First-principles data

## tetragonal Ga₂AlAs₃ (#115), P4̄m2-ordered, unlike-pair fraction 22%
DFT (PBEsol) results
mean atomic volume: 23 Å³ per atom

## orthorhombic CoFe (#65), under 2 GPa pressure
DFT (PBEsol) results
mean atomic volume: 11 Å³ per atom
experimental value: CoFe (Pm-3m) at ambient pressure: volume = 11.66 Å³/atom (diffraction)

## orthorhombic BaTiO₃ (#38)
DFT (PBEsol) results
mean atomic volume: 13 Å³ per atom
experimental value: volume = 12.87 Å³/atom (diffraction)

## monoclinic In₆Se₇ (#11)
r2SCAN+rVV10 results
mean atomic volume: 26 Å³ per atom
experimental value: In6Se7 (P21): volume = 25.55 Å³/atom (diffraction)

## monoclinic InGaAlP₃ (#8)
MACE-MPA-0 (machine-learned potential) results
mean atomic volume: 23 Å³ per atom

## trigonal HfTiSO (#156)
DFT-LDA results
mean atomic volume: 13 Å³ per atom

## tetragonal GeBi₂S₂Te₂ (#119), under 4 GPa pressure
PET-MAD-S 1.6 (machine-learned potential) results
mean atomic volume: 26 Å³ per atom

## FeB-type HfSi (Pnma), +0.5% uniaxial strain along [100]
DFT (PBE) results
mean atomic volume: 17 Å³ per atom
experimental value: unstrained HfSi (Pnma): volume = 16.97 Å³/atom (diffraction)

## orthorhombic ordered Mg₀.₂₅Cd₀.₂₅Zn₀.₅S (#38)
DFT (PBEsol) results
mean atomic volume: 23 Å³ per atom

## cubic LiLu₄InS₈ (#216)
optB88-vdW results
mean atomic volume: 24 Å³ per atom

## CuPt-ordered In₀.₅Ga₀.₅Sb (#160), +2% axial strain in the [112̄0] direction
PET-OMat-S (machine-learned potential) results
mean atomic volume: 34 Å³ per atom

## trigonal NbWZr₂Se₈ (#156), under 6 GPa pressure
PBE+D3(BJ) results
mean atomic volume: 20 Å³ per atom